compound	symmetry	system	functional	volume per atom [A^3/atom]	experimental value
LuGa3O6	#8	+2.4% biaxial strain parallel to (010)	GGA-PBE	13	-
PbSi6C7	R3m	-	GGA-PBEsol	11	-
Hf2TiVO8	C2/m	-	PET-OMat-S (machine-learned potential)	12	-
GaAlO3	#161	under uniaxial strain of +1.5% in the [0001] direction	SevenNet-l3i5 (machine-learned potential)	9	-
TiSi3O8	P3m1	-	r²SCAN	19	-
Hf2TiCrN4	#10	+1.5% biaxial strain parallel to (100)	PET-OMat-S (machine-learned potential)	11	-
schreibersite (Fe3P)	-	under uniaxial strain of +1% in the [001] direction	PET-OMat-S (machine-learned potential)	11	-
TiSiO4	#216	-	GGA-PBE	21	-
MoPt9	#187	-	GFN1-xTB (tight binding)	18	-
Ga2AlSb3	#156	-	MACE-MPA-0 (machine-learned potential)	30	-
B32 LiAl	-	+1% biaxial strain parallel to (111)	MACE-MPA-0 (machine-learned potential)	16	-
NaLiC2	#44	+3% biaxial strain parallel to (010)	PW91	16	-
CaTaNb2O6	Amm2	-	MACE-MPA-0 (machine-learned potential)	13	-
CaMgCl4	#123	-	LDA	22	-
CoCu3	#47	+2% biaxial strain parallel to (001)	MEAM (force field)	12	-
ZrW3N4	#12	-	GGA-PBEsol	11	-
MoSSe	#187	+3% biaxial strain parallel to (0001)	PBE+D3(BJ)	19	-
HfTaC2	C2/m	C2/m order	GGA-PBE	12	-
seifertite (SiO2)	#60	-	r²SCAN	8	SiO2 (P3121): volume = 12.58 Å³/atom (diffraction)
AlIn2GaN2As2	#3	under uniaxial strain of +1.6% in the [010] direction	GGA-PBE	19	-
RbKS3	Cmc21	-3% uniaxial strain along [001]	GGA-PBEsol	27	-
WTa5	#10	-	MACE-MPA-0 (machine-learned potential)	18	-
Ga3AlSb4	#160	-	GGA-PBEsol	29	-
Hf2CoNi2Si4	#44	under an applied pressure of 5 GPa	PET-MAD-S 1.6 (machine-learned potential)	15	-